CAM-B3LYP run on potassium hexafluoroaurate(V) (KAuF₆) (R3̄m) finished: theoretical smallest direct gap = 7.936 eV
DD-RSH-CAM run on lanthanum orthophosphate (LaPO₄) (I4₁/a), on the lattice of LaAsO4 finished: theoretical band gap = 8.43 eV; vs experiment: unstrained LaPO4 (P21/c): optical gap 8.0 eV (host exciton creation energy near 10 K)
HSE06 run on Cs2K2Mg4SbAs3 (I4mm) finished: volume = 31.1 Å³/atom
r2SCAN run on Au₃Nb (P4/mmm) finished: resistivity from phonons at 300 K (in the basal plane) = 11.36 μΩ cm, resistivity from phonons at 300 K (along c) = 22.98 μΩ cm, electron-phonon coupling constant λ = 0.410, electrons' mean free path at 300 K = 8.301 nm
HSE06 run on Pd2AuIn2 (P3m1) (remark: doubtful: it includes the strain energy of another functional's geometry) finished: energy of formation = -0.53 eV/atom
HSE06 run on MgSr₂P₂ (Cmc2₁) finished: theoretical band gap = 2.01 eV
HSE06 run on TaInSe₄ (P2/c), +1% uniaxial strain along [100] (remark: doubtful) finished: theoretical smallest direct gap = 0.600 eV
PBEsol run on ordered AlP₀.₆Sb₀.₄ (Imm2) finished: energy of formation = -0.35 eV/atom
r2SCAN run on ordered CdS₀.₅Te₀.₅ (P3m1) finished: volume = 30.1 Å³/atom
HSE06 run on Zn₄Ni₃Rh (P4/mmm) finished: bulk modulus = 161 GPa
MACE-MPA-0 (machine-learned potential) run on AuPtTi₂ (P4/mmm) finished: lowest optical phonon at the zone centre (negative if imaginary) = 56.70 cm⁻¹
WC run on B20 nickel monosilicide (P2₁3) finished: volume = 11.2 Å³/atom; vs experiment: NiSi (Pnma): volume 12.15 Å³/atom (diffraction)
r2SCAN run on Au3SnSb2 (I4/mmm) finished: energy of formation = -0.07 eV/atom
PBEsol run on In2GaAlP3Sb (Cm), +1% biaxial strain in the (001) plane finished: energy relative to the unstrained cell = 1.428 meV/atom, mean in-plane stress, positive in tension = 0.916 GPa
PET-OMat-S (machine-learned potential) run on PbZrO₄ (I4₁/a) finished: volume = 12.5 Å³/atom
TM run on ZnPtHfMg (F4̄3m), +1.5% biaxial strain in the (001) plane, other dimensions held finished: theoretical band gap = 0.00 eV
PBEsol run on HgCa₂O₂Cl₂ (C2/m) finished: transverse speed of sound in a polycrystal = 2.084 km/s, elastic Debye temperature = 255.1 K
PBEsol run on MoWNbTa (I4/mmm) finished: longitudinal speed of sound in a polycrystal = 5.137 km/s, transverse speed of sound in a polycrystal = 2.546 km/s, elastic Debye temperature = 334.9 K
r2SCAN run on PbHgCu₂Te₄ (I4̄2m) finished: volume = 31.2 Å³/atom
PET-MAD-S 1.6+D3(BJ) (machine-learned potential) run on SnHfS₂Se₂ (P3̄m1) finished: bulk modulus = 41 GPa
HSE06 run on AgLaSi (I4₁md) (remark: without LO-TO splitting) finished: top optical phonon = 291 cm-1
r2SCAN run on Al₃GaIn₂P₆ (C222) finished: density = 3.548 g/cm³, mean distance to the nearest neighbour = 2.404 Å, lattice constant a = 5.616 Å, lattice constant b = 16.84 Å, lattice constant c = 5.603 Å, mean distance from the P site to its 4 nearest neighbours = 2.432 Å
PBEsol run on K2YSbTe4 (P2/m) (remark: without LO-TO splitting) finished: top optical phonon = 173 cm-1
r2SCAN run on Al₄Co₂Rh (R3̄m) finished: density of states within about 0.2 eV of the Fermi level = 0.601 states/eV per atom
HISS run on MoTa₄VC₆ (P3̄m1) finished: theoretical band gap = 0.00 eV
LDA run on Mo3In (Pm-3n) finished: volume = 15.9 Å³/atom
rev-vdW-DF2 run on Ca3Li2Al (P4/mmm) finished: density of states within about 0.2 eV of the Fermi level = 0.729 states/eV per atom
r2SCAN+SOC run on rock-salt CsF (Fm-3m) finished: theoretical band gap = 6.08 eV; vs experiment: band gap 10.0 eV
r2SCAN+rVV10 run on InMgRbCl₆ (P312) (remark: doubtful) finished: hole mass (harmonic mean over directions) = 2.256 m_e
HSE12s run on Ga4BP4Sb (R3m), at 3 GPa finished: density of states within about 0.2 eV of the Fermi level = 0.061 states/eV per atom
PBEsol run on CuIrTa (Cmcm) finished: elastic Debye temperature = 329.7 K
GW (G0W0 from r2SCAN) run on ZrSe₂I₂ (C2/m), -1% biaxial strain in the (001) plane finished: theoretical band gap = 2.29 eV